DFT results

[DFT-r2SCAN] YSc2InN4 in Cmmm: lattice constant a = 6.508 Å, lattice constant b = 9.366 Å, lattice constant c = 3.296 Å
[DFT-HSE06] monoclinic dibarium magnesium disilicate, Fe-for-Si substitution, substitution level 1/8: lattice constant a = 8.463 Å, lattice constant b = 10.79 Å, lattice constant c = 8.514 Å, mean distance from the doped site to its 4 nearest neighbours = 1.770 Å, change in volume per atom = 0.977 %
[DFT-r2SCAN] Mn2Co3Si in Cmmm: lattice constant a = 3.974 Å, lattice constant b = 11.98 Å, lattice constant c = 5.628 Å, density = 7.801 g/cm³, mean distance to the nearest neighbour = 2.406 Å, mean distance from Si to its 8 nearest neighbours = 2.398 Å
[DFT-r2SCAN] dibismuth triselenide in R-3c, Sb-for-Bi substitution, substitution level 1/12: lattice constant a = 7.422 Å, lattice constant c = 19.72 Å, mean distance from the doped site to its 6 nearest neighbours = 2.884 Å, change in volume per atom = -0.345 %
[DFT-r2SCAN] CoAg2Al2 in I4mm, Cd substituting for Al (12-fold site), 1 in 10: lattice constant a = 3.011 Å, lattice constant c = 16.58 Å, mean distance from the doped site to its 12 nearest neighbours = 2.897 Å, change in volume per atom = 1.386 %
[r2SCAN+rVV10] plumbous oxide in I4/m, Bi-for-Pb substitution, substitution level 1/12: lattice constant a = 10.06 Å, lattice constant c = 3.455 Å, mean distance from the doped site to its 3 nearest neighbours = 2.117 Å, change in volume per atom = -2.479 %
[DFT-r2SCAN] Zr2Ni3Sn2 in R3m: lattice constant a = 4.375 Å, lattice constant c = 21.55 Å, density = 8.314 g/cm³, mean distance to the nearest neighbour = 2.647 Å, shortest distance between two atoms = 2.613 Å
[DFT-r2SCAN] MgAgGaSe3 in Cm: lattice constant a = 13.77 Å, lattice constant b = 4.077 Å, lattice constant c = 6.032 Å, β of the conventional cell = 115.7 °
[DFT-r2SCAN] Sc8C3NS3 in R-3m, In-for-Sc substitution (6-fold site), substitution level 1/16: lattice constant a = 6.817 Å, lattice constant c = 17.63 Å, mean distance from the doped site to its 6 nearest neighbours = 2.526 Å, change in volume per atom = 0.923 %
[DFT-r2SCAN] PtAuAl4 in P4/mmm: lattice constant a = 4.197 Å, lattice constant c = 6.000 Å
[DFT-r2SCAN] Na2TlPO4 in I-42m, F-for-O substitution, substitution level 1/16: lattice constant a = 5.639 Å, lattice constant c = 7.509 Å, mean distance from the doped site to its nearest neighbour = 1.659 Å, change in volume per atom = 3.117 %
[DFT-r2SCAN] HfCoSi2 in Cmcm: lattice constant a = 3.744 Å, lattice constant b = 15.61 Å, lattice constant c = 3.889 Å, density = 8.578 g/cm³, mean distance to the nearest neighbour = 2.336 Å, shortest distance between two atoms = 2.124 Å
[r2SCAN+D3(BJ)] Ti2Cl3I3 in P-62m: lattice constant a = 6.961 Å, lattice constant c = 6.057 Å
[DFT-r2SCAN] SiGe3N4O2 in P1: lattice constant a = 5.055 Å, lattice constant b = 5.422 Å, lattice constant c = 5.429 Å
[DFT-HSE06] K2Cr2O7 in C2/c: lattice constant a = 13.25 Å, lattice constant b = 7.503 Å, lattice constant c = 7.516 Å; vs experiment: a = 13.06, b = 7.37, c = 7.43 Å (X-ray diffraction, on the paper's own axes)
[DFT-HSE06] NaH3Co2Mo2O10 in C2/m, F-for-O substitution (next to 1 Mo), substitution level 1/20: lattice constant a = 9.376 Å, lattice constant b = 6.390 Å, lattice constant c = 7.649 Å, mean distance from the doped site to its nearest neighbour = 1.964 Å, change in volume per atom = 0.896 %
[DFT-HSE06] wolframite-type magnesium molybdate, Si-for-O substitution (next to 1 Mg and 2 Mo), substitution level 1/16: lattice constant a = 4.868 Å, lattice constant b = 5.823 Å, lattice constant c = 5.285 Å, mean distance from the doped site to its 3 nearest neighbours = 1.639 Å, change in volume per atom = 12.71 %
[DFT-r2SCAN] W3O8 in P2/c, Ta-for-W substitution (site 1 of 2), doped with 16.7% tantalum: lattice constant a = 4.989 Å, lattice constant b = 5.788 Å, lattice constant c = 10.46 Å, mean distance from the doped site to its 6 nearest neighbours = 2.000 Å, change in volume per atom = 0.479 %
[DFT-r2SCAN] NbPt6In in P4/mmm: lattice constant a = 3.997 Å, lattice constant c = 7.976 Å
[DFT-r2SCAN] ScGeTe3, Se-for-Te substitution (next to 3 Ge and 3 Sc) in a sheet, substitution level 1/12: lattice constant a = 3.963 Å, lattice constant b = 7.298 Å, height between the outermost atoms = 7.006 Å, mean distance from the doped site to its 6 nearest neighbours = 3.059 Å, change in area per atom = -0.362 %
[DFT-r2SCAN] V6RhGa in Pm-3, Ag substituting for Rh, 1 in 4: lattice constant a = 4.761 Å, mean distance from the doped site to its 12 nearest neighbours = 2.705 Å, change in volume per atom = 0.919 %
[DFT-r2SCAN] antiperovskite Rb3AuO in Pm-3m, Ag substituting for Au, 1 in 7: lattice constant a = 5.519 Å, mean distance from the doped site to its 12 nearest neighbours = 3.940 Å, change in volume per atom = 0.553 %
[DFT-HSE06] Sr3MoO6 in R-3: lattice constant a = 9.789 Å, lattice constant c = 11.45 Å
[DFT-r2SCAN] CrNi3S4 in P-43m: lattice constant a = 5.172 Å, density = 4.276 g/cm³, mean distance to the nearest neighbour = 2.179 Å, mean distance from Ni to its 4 nearest neighbours = 2.214 Å